Calculated properties

* lead scandium niobate (Pb₂ScNbO₆) (P4/mmm), in the Pb₂AlNbO₆ lattice: DFT-r2SCAN calculated smallest direct gap 1.454 eV [measured: unstrained Pb2ScNbO6 (alloy, Pm-3m): band gap 3.2 eV (optical absorption edge)]
* S1 Sc2 Te1 (R3m), +2% isotropic strain within the (112̄0) plane: r²SCAN+SOC calculated band gap Eg 0.00 eV
* B4AsP3 (P-43m): DFT-PBEsol CBM effective mass 0.37 m_0
* CuPdIn (C2/m), on the lattice of PtPdIn: DFT-r2SCAN e-ph coupling constant 0.526, 300 K electron mean free path 7.778 nm
* Hf3 S2 (I4/mmm): r²SCAN+D3(BJ) calculated band gap Eg 0.00 eV
* SrAg2Cu (R3m): DFT-PBEsol (remark: without LO-TO splitting) highest-frequency Γ mode without LO–TO splitting 186 cm⁻¹
* 2H-tungsten disulfide (P6₃/mmc), sheared by +1.12% between the [112̄0] and [0001] axes: GFN1-xTB (tight binding) (remark: doubtful: it relaxed to a cell whose proportions differ from the given one's by over 8%) wavenumber of the lowest-lying optical phonon at the Brillouin zone centre (negative if imaginary) 22.26 cm⁻¹
* Cu3 Ru1 Ti4 (P4mm): DFT-HSE06 calculated band gap Eg 0.00 eV
* Al1 Ga1 S1 Te1 (P3m1): PET-OMAD-S+D3(BJ) (machine-learned potential) formation energy per atom -0.52 eV per atom
* 1T-tin diselenide (P3̄m1), ε = +2.25% along [11̄00], all other strain components zero: QSGW calculated band gap Eg 1.48 eV [measured: unstrained SnSe2 (P-3m1): band gap 1.2 eV (300 K, optical absorption)]
* Al8 Nb3 Y1 (R3m): r²SCAN+SOC formation energy per atom -0.38 eV per atom
* ScZrN2 (P4/mmm), -1.5% uniaxial strain along [110], other dimensions held: DFT-PBEsol wavenumber of the lowest-lying optical phonon at the Brillouin zone centre (negative if imaginary) 245.2 cm⁻¹
* Ge3 Mn1 Ni4 (Im3̄m): PET-OMat-S (machine-learned potential) (remark: not the ground state) formation energy per atom -0.15 eV per atom
* Rb2Na2HfS4 (C222): DFT-HSE06 calculated band gap Eg 3.69 eV
* B1 Li1 O4 Sn1 (I4̄): DD-RSH-CAM calculated smallest direct gap 6.943 eV
* BaSr2Sb2 (P-3m1): PBEsol on HSE06 bands + spin-orbit coupling mean mobility of electrons over crystal directions at 300 K 72.92 cm²/Vs, ab-plane electron mobility μe at T = 300 K 68.40 cm²/Vs, 300 K electron mobility along the crystallographic c-axis 81.97 cm²/Vs, isotropically averaged hole mobility (T = 300 K) 86.98 cm²/Vs, μh,ab (300 K) 50.89 cm²/Vs, mobility of holes in the c direction at 300 K 159.2 cm²/Vs
* Al1 Cu1 Ga2 La1 (Imm2): optB88-vdW calculated band gap Eg 0.00 eV
* Cl4 Cu1 Ga1 (I4̄), -1% isotropic strain within the (001) plane: DFT-r2SCAN volume per atom 24.9 Å3/atom [measured: unstrained Cl4 Cu1 Ga1 (P-42c): volume 24.90 Å³/atom (288 K, diffraction)]
* Hg3 Mg1 S4 (C2/m): LC-ωPBE calculated smallest direct gap 6.532 eV
* Cd1 Ga1 Ir1 Rh1 (F4̄3m): DFT-HSE06 (remark: without LO-TO splitting) highest-frequency Γ mode without LO–TO splitting 212 cm⁻¹
* K4 Rb4 S1 Se3 (Pm): DFT-HSE06 volume per atom 35.7 Å3/atom
* calcium stannate (CaSnO₃) (R3̄), -1% isotropic strain within the (0001) plane: DFT-HSE06 calculated band gap Eg 4.95 eV [measured: unstrained CaSnO3 (R-3): band gap 4.4 eV (powder, optical absorption)]
* Ca2Zn3Si (R-3m): DFT-HSE06 volume per atom 19.8 Å3/atom
* B19 NbPt: PET-OMAD-S (machine-learned potential) volume per atom 15.9 Å3/atom